HSE06 run on ordered In0.5Al0.5P (Pmc21) finished: calculated energy band gap = 2.21 eV; vs experiment: In0.5Al0.5P (zincblende random alloy, F-43m): smallest direct gap 2.6 eV (film, low-temperature optical absorption)
HSE06 run on CaLaAl3O7 (P21) finished: atomic volume = 13.1 A^3/atom